{"compound": "Y6MoO12", "space_group": "R-3", "method": "HSE06", "calculated smallest valence-to-conduction band separation at the same k-point [eV]": 3.72}
{"compound": "Mn2SSe", "space_group": "P4/nmm", "method": "HSE06", "calculated smallest valence-to-conduction band separation at the same k-point [eV]": 2.70}
{"compound": "Ca2LuAgSe4", "space_group": "Cmmm", "method": "HSE06", "calculated smallest valence-to-conduction band separation at the same k-point [eV]": 3.01}
{"compound": "half-Heusler AsLiZn", "space_group": "F-43m", "method": "HSE06", "calculated smallest valence-to-conduction band separation at the same k-point [eV]": 1.66, "experimental value": "band gap = 1.51 eV (300 K, optical absorption edge)"}